WPt2Ag (space group P4/mmm) / r2SCAN meta-GGA / B_0 211 GPa
Na3Ga3GeO8 (space group R-3m) / r2SCAN meta-GGA / average Na Bader charge 0.87 e / average Ga Bader charge 1.97 e / average Ge Bader charge 2.45 e / average O Bader charge -1.37 e
ScHfCr4 (space group F222) / r2SCAN meta-GGA / magnetic moment 0.00 μB per atom
CaIn (space group Cmmm) / r2SCAN meta-GGA / mean atomic volume 28.2 Å³ per atom
C3H3O3F4 (space group C2/c) / r2SCAN+rVV10 / average C Bader charge 1.45 e / average H Bader charge 0.65 e / average O Bader charge -1.23 e / average F Bader charge -0.66 e
Ti2Ir3Sn2 (space group R3m) / r2SCAN meta-GGA / nearest-neighbour Ir–Sn distance 2.64 angstrom / nearest-neighbour Ti–Ir distance 2.66 angstrom
YNi2Al10 (space group Cmcm) / r2SCAN meta-GGA / imaginary part of the interband dielectric function at 3 eV 20 / imaginary part of the interband dielectric function at 5 eV 6.5
Rh4InGa3 (space group I4/mmm) / r2SCAN meta-GGA / product of resistivity and electron mean free path along the least favourable axis 18.0 ×10⁻¹⁶ Ω m²
BaNi3Cu2 (space group P6/mmm) / r2SCAN meta-GGA / site-projected magnetic moment of Ni 0.26 μ_B
LaYAuZn (space group F-43m) / r2SCAN meta-GGA / density of states at the Fermi level 0.60 per eV per atom
BaHf15O31 (space group P1) / r2SCAN shifted to the HSE06 gap / refractive index n at 42° from [010] (λ = 589 nm) 2.07 / 589 nm refractive index for polarization 54° off the c-axis 2.11 / 589 nm refractive index for polarization 36° off the c-axis 2.12
KAsF6 (space group R-3) / r2SCAN meta-GGA / mean atomic volume 13.8 Å³ per atom; vs lab value: volume = 14.17 Å³/atom (291 K, diffraction)
ScMg2Zr (space group P4/mmm) / r2SCAN meta-GGA / magnetic moment 0.06 μB per atom
Mn2Ni2IrPtAl2 (space group P-4m2) / r2SCAN meta-GGA / small-sphere absorption in water over the 400–700 nm range 19 μm²/μm³ / small-sphere absorption in water over the 700–1350 nm range 8.5 μm²/μm³
delta-Ni2Al3 (space group P-3m1) / r2SCAN meta-GGA / mean atoms-in-molecules (AIM) basin volume for Ni 22.9 Å3 / mean atoms-in-molecules (AIM) basin volume for Al 7.2 Å3
BaPdF5 (space group P-1) / r2SCAN meta-GGA / EFG tensor eigenvalue V_zz for Ba -4.19 ×10²¹ V/m² / asymmetry parameter of the electric field gradient at Ba 0.70 / magnitude of the Ba quadrupole coupling constant 23.9 MHz / highest-frequency Ba NQR line 12.9 MHz
Li2Mn(CO3)(SO4) (space group P21/m) / r2SCAN+U / electron m* (∥ b) 0.70 m0 / electron effective mass in a direction tilted 2 degrees from the a axis 0.75 m0 / m_e* at 2° from the ab-plane normal 0.84 m0
Li2Y2USe6 (space group C2/m) / r2SCAN+rVV10 / yttrium 4d occupation number per atom 1.8 / uranium 6d occupation number per atom 2.4 / uranium 5f occupation number per atom 2.9 / occupied U 5f band centre relative to the VBM -0.60 eV / selenium 4p occupation number per atom 4.7 / occupied Se 4p band centre relative to the VBM -2.41 eV
CaIr2Al9 (space group P6/mmm) / r2SCAN meta-GGA / small-sphere absorption in water over the 400–700 nm range 8.6 μm²/μm³ / small-sphere absorption in water over the 700–1350 nm range 3.9 μm²/μm³
Hf2TiRh3 (space group P-3m1) / r2SCAN meta-GGA / nearest-neighbour Hf–Rh distance 2.72 angstrom / nearest-neighbour Ti–Rh distance 2.77 angstrom
NbV2Mo (space group P4/mmm) / r2SCAN meta-GGA / small-sphere absorption in water over the 400–700 nm range 10 μm²/μm³ / small-sphere absorption in water over the 700–1350 nm range 4.3 μm²/μm³
CuAg2Zn3 (space group C2/m) / r2SCAN meta-GGA / copper 3d occupation number per atom 9.8 / Cu 3d-band center vs. E_F (occupied states) -3.14 eV / silver 4d occupation number per atom 9.9 / Ag 4d-band center vs. E_F (occupied states) -5.40 eV / zinc 3d occupation number per atom 10 / Zn 3d-band center vs. E_F (occupied states) -7.81 eV
MgScGaO4 (space group Imma) / r2SCAN meta-GGA / conduction-band effective mass 0.46 m0
CuAg6Au5 (space group Immm) / r2SCAN meta-GGA / unscreened plasma frequency 7.98 eV / rms Fermi velocity ⟨v_F²⟩^(1/2) 12.6 ×10⁵ m/s / ρ_0λ product 10.1 ×10⁻¹⁶ Ω m² / ħω_p,min 7.73 eV / max. plasma freq. 8.32 eV / figure of merit ρλ along the optimal transport axis 9.26 ×10⁻¹⁶ Ω m²
rocksalt MgS / HSE06 hybrid DFT / calculated direct gap E_g^dir 4.83 eV / bandgap calculated with spin–orbit coupling (SOC) 3.77 eV
Ba3SnO (space group Imma) / r2SCAN+rVV10 / barium 5p occupation number per atom 5.9 / Ba 5p-band center vs. E_F (occupied states) -14.14 eV / tin 5s occupation number per atom 1.7 / Sn 5s-band center vs. E_F (occupied states) -6.46 eV / tin 5p occupation number per atom 4.3 / Sn 5p-band center vs. E_F (occupied states) -1.12 eV
MnIn2OsO8 (space group Cmmm) / r2SCAN+U / heat of formation -1.59 eV/atom
Zn6InGa12 (space group R-3m) / r2SCAN meta-GGA / CIELAB lightness 95 / CIELAB a* 0.00 / b* value 0.00 / chroma C* 1
Ti4OS8Cl6 (space group C2/c) / r2SCAN+rVV10 / chlorine 3p occupation number per atom 5.4 / occupied Cl 3p band centre relative to the VBM -2.22 eV
Mg3In4Sn (space group C2/m) / r2SCAN meta-GGA / imaginary part of the interband dielectric function at 3 eV 7.7 / imaginary part of the interband dielectric function at 5 eV 1.8
Sr5PtIn2 (space group Pbam) / r2SCAN meta-GGA / average Sr Bader charge 1.24 e / average Pt Bader charge -2.08 e / average In Bader charge -2.07 e
Li4CoFeO6 (space group P1) / HSE06 hybrid DFT / calculated direct gap E_g^dir 2.07 eV